DFT results

DFT (r2SCAN) gives AlBP<sub>2</sub> in P-4m2 a volume of 15.8 Å³/atom.

DFT (PBE) gives In<sub>4</sub>NP<sub>3</sub> in R3m (-2% axial strain in the [1-100] direction) a volume of 23.6 Å³/atom.

PBE+U predicts that Ag<sub>3</sub>MnO<sub>3</sub> in P4<sub>2</sub>/mnm has a volume of 14.5 Å³/atom.

DFT (PBEsol) gives CsCl-type RuZr a volume of 16.9 Å³/atom. Experiment gives it a volume of 17.21 Å³/atom (diffraction).

AM05 predicts that fluorite-type stannic oxide in Fm-3m has a volume of 11.0 Å³/atom. Measurements on SnO2 (P42/mnm) find a volume of 11.97 Å³/atom (diffraction).

DFT (PBEsol) predicts that NaAuRe<sub>2</sub>O<sub>8</sub> in I-4 (at 1.5 gigapascals) has a volume of 13.2 Å³/atom.

SevenNet-l3i5 (machine-learned potential) predicts that orthorhombic chromium monoboride (biaxial ε<sub>∥</sub> = -1.6%, (001) plane) has a volume of 8.2 Å³/atom. In experiments on unstrained CrB (Cmcm), the volume is 8.55 Å³/atom (diffraction).

Stillinger-Weber (force field) predicts that CdZnSeTe in P3m1 (+0.5% biaxial strain in the (0001) plane) has a volume of 28.0 Å³/atom.